| formula | space group | system | functional | remark | result | experimental value |
|---|---|---|---|---|---|---|
| Zr₃HfO₈ | P4̄m2, No. 115 | biaxially strained by +1.5% in the (110) plane | SevenNet-0 (machine-learned potential) | - | elastic strain energy 5.159 meV atom⁻¹; mean biaxial stress (tension positive) 4.604 GPa | - |
| CuBiO₃ | R3̄c, No. 167 | - | SevenNet-l3i5 (machine-learned potential) | - | G_Hill 34.90 GPa; Young's modulus (Voigt–Reuss–Hill average) 92.91 GPa; C11 190.6 GPa; C12 124.1 GPa; C13 68.91 GPa; C33 74.99 GPa | - |
| NaRb₃H₄ | Pmmm, No. 47 | - | PET-OMat-S (machine-learned potential) | - | bulk elastic modulus 13 GPa | - |
| Ge₂BiSbTeSe₄ | Cm, No. 8 | biaxially strained by -3.6% in the (100) plane | HSE06@PBE | - | calculated band gap E_g 0.36 eV | - |
| Pb₃ZrNb₂O₉ | P4/mmm, No. 123 | biaxially strained by -1% in the (001) plane | r2SCAN meta-GGA | - | unit-cell parameter a 4.049 Å; unit-cell parameter c 12.38 Å; mass density 8.529 g/cm3; average nearest-neighbor distance ⟨d_NN⟩ 2.194 Å; minimum distance from Zr to its nearest neighbors 2.025 Å; longest center-to-vertex distance in the Zr coordination polyhedron 2.122 Å | - |
| In₄N₂PSb | Cm, No. 8 | - | PET-OMat-S (machine-learned potential) | - | G_Hill 23.24 GPa; Young's modulus (Voigt–Reuss–Hill average) 61.92 GPa; Voigt-Reuss-Hill Poisson ratio ν_VRH 0.332; estimated Vickers hardness (empirical correlation) 3.510 GPa; longitudinal wave velocity of the polycrystalline aggregate 3.987 km/s; speed of sound (shear waves, polycrystal) 2.000 km/s | - |
| Fe₅Pt₂Ni₄Ag | Pmm2, No. 25 | - | EAM (force field) | - | G_Hill 28.89 GPa; Young's modulus (Voigt–Reuss–Hill average) 80.96 GPa; Voigt-Reuss-Hill Poisson ratio ν_VRH 0.401; longitudinal wave velocity of the polycrystalline aggregate 3.910 km/s; speed of sound (shear waves, polycrystal) 1.587 km/s; elastic Debye temperature θ_D 232.3 K | - |
| Sc2O3 | C2/m | -3.6% uniaxial strain along [001] | r2SCAN meta-GGA | - | conduction-band effective mass 3.23 m_0 | - |
| NaY₂FeO₆ | R3̄, No. 148 | uniaxially strained by +3% along [0001], zero transverse strain | HSE06 hybrid DFT | - | calculated band gap E_g 2.80 eV | - |
| NaGe₅ | P4̄2₁m, No. 113 | uniaxially strained by -1% along [110] | r2SCAN+rVV10 | - | D(E) averaged from about 0.4 eV below to about 0.4 eV above E_F 0.178 states/eV per atom | - |
| Ag₃CuBr₄ | R3̄m, No. 166 | with the lattice vectors of Ag₃CuCl₄ | HSEsol | - | calculated band gap E_g 1.70 eV | - |
| AgZn₂GaO₄ | P2/m, No. 10 | at 2 GPa | PBE+D3 | - | mean atomic volume 11.3 Å³/atom | - |
| Bi₈Se₃Te | P3m1, No. 156 | - | GFN1-xTB (tight binding) | doubtful: it relaxed to a cell whose proportions differ from the given one's by over 8%; without LO-TO splitting | highest phonon wavenumber at q = 0 (without LO–TO splitting) 175 1/cm | - |
| hcp Co | P6₃/mmc, No. 194 | - | GGA-PBEsol | - | unit-cell parameter a 2.454 Å; unit-cell parameter c 3.961 Å; mass density 9.472 g/cm3; average nearest-neighbor distance ⟨d_NN⟩ 2.435 Å | a = 2.507, c = 4.069 Å (X-ray diffraction), density 8.9 g/cm³ (hexagonal, 298 K) |
| Ti₂ZnSn | Pmmm, No. 47 | at 6 GPa | GGA-PBEsol | - | mean atomic volume 16.0 Å³/atom | - |
| NbV3O8 | C2/m | - | GGA-PBE | - | net magnetic moment μ 0.33 μ_B/atom | - |
| gamma-ZrH | P4₂/mmc, No. 131 | - | DFT-LDA | - | lowest optical phonon frequency at Γ (imaginary shown as negative) 143.1 1/cm | - |
| NbNiAl₂ | I4̄m2, No. 119 | uniaxially strained by -1% along [100] | GGA-PBE | - | mean atomic volume 14.8 Å³/atom | - |
| CoRhNiAl₃ | P4mm, No. 99 | - | PET-OMat-S (machine-learned potential) | - | enthalpy of formation -0.76 eV atom⁻¹ | - |
| CuBiNF | P3m1 | - | rev-vdW-DF2 | - | unit-cell parameter a 3.398 Å; unit-cell parameter c 6.814 Å; mass density 7.447 g/cm3; average nearest-neighbor distance ⟨d_NN⟩ 2.044 Å | - |
| GaAl4P5 | Cm | +2% biaxial strain in the (001) plane | GFN1-xTB (tight binding) | - | elastic strain energy 6.206 meV atom⁻¹; mean biaxial stress (tension positive) 2.276 GPa | - |
| Ca2Fe2OS2F2 | I4/mmm | - | PET-OMat-S (machine-learned potential) | - | C44 26.48 GPa | - |
| Ta2O5 | Pbam | +2.4% biaxial strain in the (010) plane | HSE06@PBE | - | calculated direct gap E_g,dir 4.781 eV | unstrained Ta2O5 (Amm2): band gap 4.0 eV (powder, diffuse reflectance) |
| 2H-CuAlO₂ | P6₃/mmc, No. 194 | - | DFT-LDA | - | mean atomic volume 9.6 Å³/atom | volume 9.99 Å³/atom (diffraction) |
| ZrTi2N3 | Immm | +1% biaxial strain in the (001) plane | WC | - | D(E) averaged from about 0.2 eV below to about 0.2 eV above E_F 0.430 states/eV per atom | - |
| ZrCo₃B₂ | P6/mmm, No. 191 | - | PET-OMAD-S (machine-learned potential) | - | lowest optical phonon frequency at Γ (imaginary shown as negative) 141.4 1/cm | - |
| In₂GaSb₃S₉ | - | 2D form | DFT-LDA | doubtful | ionization potential 5.66 eV | - |
| V3SnS8 | - | sheet | optB86b-vdW | - | calculated band gap E_g 0.00 eV | - |
| TiMn₄Al₈ | I4/mmm, No. 139 | - | GGA-PBE | - | mass density 4.407 g/cm3; average nearest-neighbor distance ⟨d_NN⟩ 2.540 Å; unit-cell parameter a 8.637 Å; unit-cell parameter c 4.884 Å; mean bond length between the Ti site and its 20 nearest neighbours 3.117 Å | - |
| CaCdAsI | P6̄m2, No. 187 | - | GGA-PBEsol | - | enthalpy of formation -0.62 eV atom⁻¹ | - |
| Zr₄IrCu₃ | P4/mmm, No. 123 | - | MACE-MPA-0 (machine-learned potential) | - | G_Hill 33.69 GPa; Young's modulus (Voigt–Reuss–Hill average) 92.38 GPa; C11 152.1 GPa; C12 106.9 GPa; C13 105.0 GPa; C33 137.8 GPa | - |
| LaYAl₂O₆ | P4/mmm, No. 123 | uniaxially strained by -0.8% along [001] | PBE0@PBE | - | calculated band gap E_g 5.52 eV | - |